* HfSeH₂ [Pmn2₁, #31]: DFT (r2SCAN) lowest optical phonon at the zone centre (negative if imaginary) 81.23 cm⁻¹
* gadolinium orthogallate [R-3c, #167]: DFT (r2SCAN) energy of formation -2.9 eV/atom
* K₂HgBr₃Cl [Cm, #8]: PET-OMat-S+D3(BJ) (machine-learned potential) bulk modulus 18 GPa
* CaAl₂Te₄ [I422, #97]: rev-vdW-DF2 elastic constant C33 84.50 GPa, elastic constant C44 20.71 GPa, Poisson's ratio (Hill average) 0.306
* V₆Mo [R-3, #148], +3% biaxial strain in the (0001) plane: hybrid DFT (HSE06) density of states within about 0.2 eV of the Fermi level 0.912 states/eV per atom, energy relative to the unstrained cell -4.555 meV/atom, mean in-plane stress, positive in tension -0.592 GPa
* Al₂B₃P₅ [Imm2, #44]: DFT (r2SCAN) lowest optical phonon at the zone centre (negative if imaginary) 123.2 cm⁻¹, mean lattice thermal conductivity at 300 K 66.49 W/(m K), mean lattice thermal conductivity at 300 K with a single isotope of each element 67.71 W/(m K)
* Ta₃Cr [P4/mmm, #123], -1% biaxial strain in the (100) plane: r2SCAN+SOC volume 16 Å³/atom
* Cs₂La₂SSe₃ [P3m1, #156]: DFT (r2SCAN) lowest optical phonon at the zone centre (negative if imaginary) 31.49 cm⁻¹, mean electronic relative permittivity 4.705, long-wavelength refractive index (mean over directions) 2.169, birefringence (extraordinary less ordinary index) -0.182
* GdAu₂Si₂ [I4/mmm, #139]: DFT-PBEsol density 11.11 g/cm³, mean distance to the nearest neighbour 2.571 Å, lattice constant a 4.229 Å, lattice constant c 10.15 Å, mean distance from the Gd site to its 16 nearest neighbours 3.253 Å; vs experimental value: a = 4.243 Å (ThCr2Si2 type, X-ray powder diffraction)
* Hf₂Zr₃Cu [P4/mmm, #123]: HSE12s+SOC density of states within about 0.2 eV of the Fermi level 0.890 states/eV per atom
* CsRbZnSe [F-43m, #216]: revM11 computed smallest direct gap 7.161 eV
* Ti₃WC₂As₂ [P3m1, #156]: PBEsol+SOC density of states within about 0.2 eV of the Fermi level 0.228 states/eV per atom
* RbScC₂S₅O [P1, #1]: mBEEF (remark: doubtful: it includes the strain energy of another functional's geometry) energy of mixing from RbScC2O6 and RbScC2S6 in the R-3 structure 9.777 meV/atom
* Ba₄Hg [I4/m, #87]: PET-OMat-S (machine-learned potential) elastic constant C44 6.60 GPa, Poisson's ratio (Hill average) 0.266
* Ba₆MgZnSe₈ [R32, #155]: HISS+SOC (remark: without LO-TO splitting) top optical phonon 376 cm-1
* CdHg₃Te₄ [I-42m, #121], +4.5% shear strain between [001] and [110]: Stillinger-Weber (force field) energy relative to the unstrained cell 4.039 meV/atom, shear stress 0.857 GPa
* Mo4GeSi7 [Pmm2]: DFT-PBEsol elastic Debye temperature 725.4 K
* CsRbH₄N₂ [Pm, #6]: DFT (r2SCAN) lowest optical phonon at the zone centre (negative if imaginary) 37.35 cm⁻¹, mean electronic relative permittivity 2.669, long-wavelength refractive index (mean over directions) 1.634
* RbPN₂ [Fd-3m, #227]: GAM mean electron mass 0.44 m_e
* MgZnSe₂ [P-4m2, #115]: PET-OMAD-S (machine-learned potential) energy of formation -0.9 eV/atom
* InAlB₂N₄ [Pm, #6], -1.5% uniaxial strain along [001]: PET-MAD-S 1.6 (machine-learned potential) volume 9 Å³/atom
* Sc₄NbTe₄ [C2/m, #12]: DFT (r2SCAN) density 5.538 g/cm³, mean distance to the nearest neighbour 2.884 Å, lattice constant a 15.58 Å, lattice constant b 3.959 Å, lattice constant c 9.374 Å, β of the conventional cell 125.7 °
* CaNb2Ir2 [I4/mmm]: MACE-MPA-0 (machine-learned potential) (remark: without LO-TO splitting) top optical phonon 214 cm-1
* rutile stannic oxide [P4₂/mnm, #136], +3.6% biaxial strain in the (110) plane: DFT (r2SCAN) volume 13 Å³/atom; vs experimental value: unstrained SnO2 (P42/mnm): volume 11.91 Å³/atom (diffraction)